DFT results

FeCo2PtN [P4/mmm]; HSE12s; largest local magnetic moment (spin contribution): 3.402 Bohr magnetons
Nd2CuO4 [I4/mmm]; HSE06; largest local magnetic moment (spin contribution): 2.790 Bohr magnetons; vs measured: ordered moment 1.3 μB (for Nd, 0.4 K, neutron diffraction)
rhombohedral SrCoF6 (strontium cobalt fluoride) [R-3m]; TASK; largest local magnetic moment (spin contribution): 3.550 Bohr magnetons
Mg2MoO4 [C2/c]; HSE06; largest local magnetic moment (spin contribution): 1.651 Bohr magnetons
NiTaF6 [I4/mmm]; HSE06; largest local magnetic moment (spin contribution): 1.011 Bohr magnetons
cubic Mg6MnO8 (magnesium manganese oxide) [Fm-3m], -1% strain applied along the [001] axis; HSE06; largest local magnetic moment (spin contribution): 2.975 Bohr magnetons
trigonal CsMnVF6 (cesium manganese vanadium fluoride) [P312]; r²SCAN; largest local magnetic moment (spin contribution): 4.602 Bohr magnetons
monoclinic MnPtSe4 (manganese platinum selenide) [C2/m]; HSE06; largest local magnetic moment (spin contribution): 3.820 Bohr magnetons
monoclinic HfZr2VN4 (hafnium zirconium vanadium nitride) [Cm], -0.75% strain applied along the [100] axis; HISS; largest local magnetic moment (spin contribution): 2.029 Bohr magnetons
RbFeGaF6 [P312], +3.6% shear strain between [0001] and [1-100]; PBE0; largest local magnetic moment (spin contribution): 3.634 Bohr magnetons
monoclinic C8H5NiS5 [P21]; LDA; largest local magnetic moment (spin contribution): 0.322 Bohr magnetons
tetragonal Li2MnSnSe4 (lithium manganese tin selenide) [I-4], +3% (110) biaxial strain; PBEsol; largest local magnetic moment (spin contribution): 4.141 Bohr magnetons; energy relative to the unstrained structure: 7.184 meV/atom; average in-plane normal stress (+ tensile, − compressive): 1.609 GPa
monoclinic Ti3Se4 (titanium selenide) [C2/m]; TM (remark: doubtful); largest local magnetic moment (spin contribution): 0.381 Bohr magnetons
orthorhombic iron monoboride (FeB) [Pnma], AFM ↑↓↑↓; PBEsol+SOC; largest local magnetic moment (spin contribution): 0.969 Bohr magnetons; maximum absolute local orbital moment: 0.026 Bohr magnetons; energy relative to the FM-initialized state: 59.21 meV per Fe atom; vs measured: FeB (Pnma): ordered moment 1.1 μB (for Fe, 4 K, magnetisation)
NdSiO [C2/m]; HISS (remark: not the ground state); largest local magnetic moment (spin contribution): 2.865 Bohr magnetons
rhombohedral NiAg2Mn2O6 (nickel silver manganese oxide) [R3], pressure: 6 GPa; rMS-RPBEl; largest local magnetic moment (spin contribution): 2.743 Bohr magnetons
tetragonal iron phosphate (FePO4) [I41/a], pressure: 6 GPa; mTASK; largest local magnetic moment (spin contribution): 4.332 Bohr magnetons; vs measured: FePO4 (Pnma): ordered moment 4.15 μB (for Fe, at 2 K, by neutron diffraction, on a powder)
tetragonal FeCd2O3Cl [P4/nmm]; HSE06; largest local magnetic moment (spin contribution): 4.183 Bohr magnetons
MnNiV2O7 [C2], -4.5% uniaxial strain along [001]; PBEsol (remark: not the ground state); largest local magnetic moment (spin contribution): 3.867 Bohr magnetons; energy relative to the unstrained structure: 8.345 meV/atom; uniaxial stress (tension positive): -4.997 GPa
rhombohedral CrNiF6 (chromium nickel fluoride) [R-3]; GAM; largest local magnetic moment (spin contribution): 2.332 Bohr magnetons
tetragonal intermetallic Pd9NiAg2 [P4/mmm]; PBEsol+SOC (remark: doubtful: the k-mesh, or the interpolation on it, may be too coarse); largest local magnetic moment (spin contribution): 0.794 Bohr magnetons
rhombohedral La2NiVO6 (lanthanum nickel vanadium oxide) [R-3], pressure: 4.5 GPa; HSE06; largest local magnetic moment (spin contribution): 1.691 Bohr magnetons
FeZnGe2O6 [R3]; HSE06; largest local magnetic moment (spin contribution): 3.690 Bohr magnetons
trigonal Cu2VAlO4 (copper vanadium aluminum oxide) [P-3m1]; HSE06; largest local magnetic moment (spin contribution): 1.823 Bohr magnetons